1. rhombohedral Ga₅N₂As₃ [R3m, rhombohedral], under an applied pressure of 12 GPa: DFT (PBEsol) volume 16 Å³/atom
2. tetragonal MnCu₂Ga [P4/mmm, tetragonal]: SevenNet-0 (machine-learned potential) (remark: not the ground state) volume 13 Å³/atom
3. rock-salt CaO [Fm-3m], at 8 GPa: MACE-MPA-0+D3(BJ) (machine-learned potential) volume 13 Å³/atom [measured: CaO (Fm-3m) at ambient pressure: volume 13.91 Å³/atom (diffraction)]
4. tetragonal BaZnAg₃ [I4mm, tetragonal]: HSE06 hybrid DFT volume 25 Å³/atom
5. monoclinic Ba₂Ca₂Au₄As₃P [Cm, monoclinic], under an applied pressure of 3 GPa: r2SCAN+SOC volume 23 Å³/atom
6. MnCoNiAl [F-43m]: r2SCAN+rVV10 volume 12 Å³/atom
7. Sr3PdAs4 [Immm]: r2SCAN+rVV10 volume 27 Å³/atom
8. monoclinic Zn₂Sn₃O₈ [C2/m, monoclinic]: r2SCAN+D3(BJ) volume 12 Å³/atom
9. monoclinic Cs₂BaCa₂Se₄ [C2/m, monoclinic]: DFT (PBEsol) volume 38 Å³/atom
10. anatase titanium dioxide, (001)-plane biaxial strain: -0.8%: DFT-LDA volume 11 Å³/atom [measured: unstrained TiO2 (I41/amd): volume 11.17 Å³/atom (diffraction)]
11. rhombohedral NaCuF₂ [R-3m, rhombohedral]: r2SCAN meta-GGA volume 14 Å³/atom
12. tetragonal Zr₂PdAg₃In₂ [P-4m2, tetragonal]: MACE-MPA-0 (machine-learned potential) volume 19 Å³/atom
13. hexagonal Nb₄B₂SnTe [P-6m2, hexagonal]: MS-PBEl volume 16 Å³/atom
14. Ga2STe2 [Imm2]: DFT (PBEsol) volume 28 Å³/atom
15. GaAlBP3 [P3m1], at 4 GPa: MS1 volume 17 Å³/atom
16. CsRbH2S2 [Pm]: PET-OMat-S (machine-learned potential) volume 30 Å³/atom